Simulation summary

| Crystal | Symmetry | System | Theory | Remark | Computed lowest direct bandgap [eV] | measured |
|---|---|---|---|---|---|---|
| Li7O6V | R3, #146 | - | HSE06 hybrid DFT | - | 3.172 | - |
| bismuth tellurochloride | P63mc, #186 | biaxially strained by +1% in the (0001) plane | GW (G0W0@LDA) | - | 1.649 | BiTeCl (P63mc): band gap = 0.77 eV (an absorption edge that doping may raise slightly, at 5 K, by infrared transmission, on thin flakes) |
| ordered Sc0.875In0.125N | C2/m, #12 | under uniaxial strain of +2.25% in the [010] direction | DFT-LDA | - | 0.345 | - |
| ordered W0.5Mo0.5Te2 | P-6m2, #187 | +1.2% [1-100]/[0001] shear strain | HSE06@PBE | - | 1.467 | - |
| HfO2PbS | P4/mmm, #123 | at 3 gigapascals | HSE06@PBE | - | 2.093 | - |
| ordered Zr0.5Hf0.5Se2 | P-4m2, #115 | - | GW (G0W0@PBE) | - | 0.853 | - |
| BaILuO2 | Cmcm, #63 | keeping the BaBiO2I lattice | HSE06 hybrid DFT | - | 4.090 | - |
| Ga3AlO6 | Cm | +2% uniaxial strain along [001] | HSE06@PBE | - | 4.497 | Al0.5Ga1.5O3 (alloy, monoclinic beta, C2/m): band gap = 5.15 eV (film, XPS energy loss onset) |
| CuAu-ordered Ga2AsSb | P-4m2 | - | PBE0 | - | 1.121 | GaAs0.5Sb0.5 (alloy, F-43m): band gap = 0.81 eV |
| ordered ZnS0.5Se0.5 | P3m1, #156 | biaxially strained by +3% in the (11-20) plane | AM05 | - | 1.001 | - |
| CdO6Sn2Zn | R3, #146 | - | DFT (PBE) | - | 1.172 | - |
| GeO8SiSn2 | C2/m, #12 | - | DFT (PBE) | - | 1.114 | - |
| LaTaN2F2 | Cmc21 | +2.25% shear strain between [001] and [010] | HSE06@PBE | - | 4.255 | - |
| yttrium tantalate | P-4m2, #115 | at 3 gigapascals | optB88-vdW | - | 2.866 | YTaO4 (C2/c) at ambient pressure: optical gap = 5.0 eV (single crystal, absorption edge from Tauc plots of polarized transmittance) |
| A-type yttrium oxide | - | biaxially strained by +1% in the (10-10) plane | r2SCAN meta-GGA | - | 5.249 | unstrained Y2O3 (Ia-3): band gap = 5.6 eV (approximate value) |
| Ce2O6Zr | P-3m1, #164 | biaxially strained by +1.6% in the (0001) plane | HSE06 hybrid DFT | - | 3.288 | - |
| ordered ZnTe0.75S0.25 | P-43m, #215 | biaxially strained by -1.6% in the (001) plane | DFT (PBE) | - | 1.122 | - |
| BeO2Zn | Pmn21, #31 | biaxially strained by -2% in the (001) plane | HSE06@PBE | - | 4.125 | - |
| Ba2ZrPbO6 | P4/mmm | - | AM05 | - | 0.596 | - |
| ordered GaSe0.5S0.5 | P63mc, #186 | biaxially strained by -1.5% in the (0001) plane | GW (G0W0@PBE) | - | 2.674 | - |
| AlAs2Ga2P | Cm, #8 | biaxially strained by -2% in the (001) plane | SCAN | - | 1.843 | - |
| Na2AuP | Cmcm | +1% uniaxial strain along [001], other dimensions held | RPBE | - | 0.444 | - |
| ordered KBr0.5I0.5 | P4/mmm, #123 | +6.75% [100]/[001] shear strain | GW (G0W0@PBE) | - | 5.315 | - |
| trigonal selenium | - | biaxially strained by -0.5% in the (0001) plane | PBE+D3(BJ) | doubtful: it relaxed to a cell whose proportions differ from the given one's by over 8% | 0.452 | unstrained Se (P3221): smallest direct gap = 1.95 eV (at an unstated temperature) |
| zincblende zinc sulfide | - | ε = +1% along [110], all other strain components zero | WC | - | 2.194 | unstrained ZnS (zinc blende, F-43m): band gap = 3.68 eV (direct, bulk) |
| Ba2O6TiZr | P4/mmm, #123 | under uniaxial strain of -1% in the [110] direction | HSEsol | - | 3.801 | - |
| indium monosulfide | P-6m2, #187 | - | PBE0 | - | 2.144 | InS (β, orthorhombic): smallest direct gap = 2.58 eV |
| Al2BiO6Sc | R3, #146 | +3% biaxial strain parallel to (0001), zero out-of-plane strain | DFT (PBE) | - | 3.004 | - |
| cubic calcium titanate | Pm-3m, #221 | Cmmm symmetry prior to relaxation | r²SCANh | - | 3.654 | CaTiO3 (orthorhombic perovskite, Pnma): smallest direct gap = 3.5 eV (Gamma-Gamma, approximate) |
| bismuth phosphate | Cmcm, #63 | biaxially strained by +0.75% in the (010) plane | HSE06@PBE | - | 5.535 | - |
| AlAsIn2P2 | P3m1, #156 | at 2 gigapascals | HSE06 hybrid DFT | - | 1.520 | - |
| BrF5Li6 | P2/m, #10 | - | GLLB-SC | - | 6.033 | - |